{"compound": "RbLiSnBr3Cl3", "space_group": "P1", "method": "SevenNet-l3i5+D3(BJ) (machine-learned potential)", "polycrystalline transverse sound velocity [km s⁻¹]": 1.202, "Debye temperature from elastic constants [K]": 127.6}
{"compound": "Hf2Pt2Se5Te3", "space_group": "Pm", "system": "Sb substituting for Se (site 3 of 5), 1 in 10", "method": "r²SCAN-L", "density of states within about 0.4 eV of the Fermi energy [states/eV per atom]": 0.254}
{"compound": "CoCu3Al5", "space_group": "I-4m2", "system": "(100) surface plane, 6.0 Å thick film", "method": "PET-OMat-S (machine-learned potential)", "surface formation energy [J/m²]": 0.9}
{"compound": "PH4I", "space_group": "P4/nmm", "system": "two-dimensional (2D) nanosheet, 3L", "method": "r²SCAN+D3(BJ)", "valence band maximum below the vacuum level [eV]": 7.0}
{"compound": "paratellurite (TeO2)", "system": "(100) surface plane, 9.7 Å thick film", "method": "mBEEF", "electron affinity [eV]": 3.0}
{"compound": "Sc4GaAl3N8", "space_group": "Cm", "system": "Mg_Sc (site 4 of 4), 1/8 substitution", "method": "HSE06", "calculated largest energy gap near the Fermi level [eV]": 3.356, "calculated HOMO-LUMO energy gap ΔEHL [eV]": 0.000}
{"compound": "Zn3S2Se", "space_group": "I-4m2", "system": "S_Se×, 30 atoms per supercell", "method": "r²SCAN+D3(BJ)-ATM", "calculated largest energy gap near the Fermi level [eV]": 2.409, "calculated HOMO-LUMO energy gap ΔEHL [eV]": 2.409}
{"compound": "Ta2Fe3Co", "system": "thin film exposing the (10-10) face, thickness ≈ 12 Å, indices referred to the ordered cell", "method": "LDA", "net spin moment [μ_B/atom]": 0.6}
{"compound": "Ba4Ag3Cu", "space_group": "Pmm2", "system": "neutral Ag-on-Cu antisite, 32-atom cell, from the pure elements", "method": "r2SCAN", "defect formation enthalpy ΔHf [eV]": -0.6}
{"compound": "ordered Ge0.6Si0.4", "space_group": "I4_1/amd", "system": "(001) surface plane, H-terminated 13.9 Å slab", "method": "optPBE-vdW", "calculated VBM–CBM gap [eV]": 1.0, "lab value": "Ge0.6Si0.4 (alloy, amorphous): optical gap = 1.53 eV (film, hydrogenated (about 10 at.% H), E04 gap (absorption 10^4 cm-1), photothermal deflection spectroscopy)"}
{"compound": "Hf3Ta2S5Se5", "space_group": "P3m1", "system": "Va_Ta× (site 1 of 2), 45 atoms per supercell", "method": "rVV10", "density of states within about 0.4 eV of the Fermi energy [states/eV per atom]": 0.269}
{"compound": "BaGaP2O8", "space_group": "P-3", "system": "Ga_i×, relative to the pure elements, supercell of 36 atoms", "method": "MACE-MPA-0 (machine-learned potential)", "defect formation enthalpy ΔHf [eV]": -4.8}
{"compound": "CeScSi", "space_group": "I4/mmm", "method": "WC", "density of states within about 0.2 eV of the Fermi energy [states/eV per atom]": 3.009, "spin polarisation near the Fermi level [%]": 48.51, "highest spin magnetic moment among all atomic sites [μB]": 0.692, "lab value": "CeScSi (P-1): ordered moment = 1.51 μB (for Ce, 1.5 K, neutron powder diffraction)"}
{"compound": "U4N4I3Cl", "space_group": "I4mm", "method": "PBEsol", "net spin moment [μ_B/atom]": 0.7}
{"compound": "Tl2MnSiSe4", "space_group": "I-42m", "method": "TASK", "remark": "not the ground state", "highest spin magnetic moment among all atomic sites [μB]": 4.521}
{"compound": "Mg4Sn3", "space_group": "Immm", "method": "HSEsol", "calculated VBM–CBM gap [eV]": 0.0}